DFT results

Compound  Space group  experiment  Theory  Result
trigonal ZnGaAlF6  P312  -  r2SCAN shifted to the HSE06 gap  n⊥c (λ = 589 nm) 1.56; real part of the refractive index for E ∥ c at 589 nm 1.55
orthorhombic Sm2SiO4Te  Pbcm  -  r2SCAN  ratio of bulk to shear moduli (K/G) 2.04; longitudinal speed of sound 5.34 km s⁻¹; transverse speed of sound 2.91 km s⁻¹; average sound velocity 3.24 km s⁻¹; Debye temperature 387 K; lower limit of lattice thermal conductivity 1.0 W m⁻¹ K⁻¹
UPdSi  Pnma  ordered moment 1.401 μB (for U, 3.5 K, neutron powder diffraction)  r2SCAN  largest spin magnetic moment in an atom-centered sphere 2.32 Bohr magnetons; stabilization energy of the best altermagnetic state over the best competing magnetic state -19 meV per magnetic atom
Ca3Ce2UN6  C2/m  -  r2SCAN  N_3d(EF) of Ca in states/(eV·Ca atom) 0.058; N_5d(EF) of Ce in states/(eV·Ce atom) 0.059; N_4f(EF) of Ce in states/(eV·Ce atom) 3.23; N_6d(EF) of U in states/(eV·U atom) 0.026; N_5f(EF) of U in states/(eV·U atom) 0.087; N_2p(EF) of N in states/(eV·N atom) 0.013